Calculated properties

crystal	space group	functional	atomic volume [Å³ per atom]	experimental value
Ti4Cd2N	#227	r2SCAN+rVV10	15.4	-
NiCd15Sn16As24P8	#1	r2SCAN+rVV10	26.9	-
Ag15AuSn8Te16Se8	#1	r2SCAN+rVV10	30.9	-
NaCl-type DySb	-	r²SCAN	29.6	volume = 29.12 Å³/atom (diffraction)
KNd2NbO6	#12	r²SCAN	15.1	-
Ti3AsNH	#63	r²SCAN	11.4	-
Ho3Fe2Ni7	#166	r²SCAN	14.3	-
Pr17Dy6SbO36	P1	r²SCAN	17.0	-